Q: What does DFT (r2SCAN) give for O8OsRbRe (I-4, #82)?
A: The mean atomic volume is 21 Å³ per atom.

Q: What does r2SCAN+rVV10 give for CsIO3 (Pm-3m)?
A: The mean atomic volume is 16 Å³ per atom.
In the lab, CsIO3 (R3m) shows a volume of 20.37 Å³/atom (296 K, diffraction).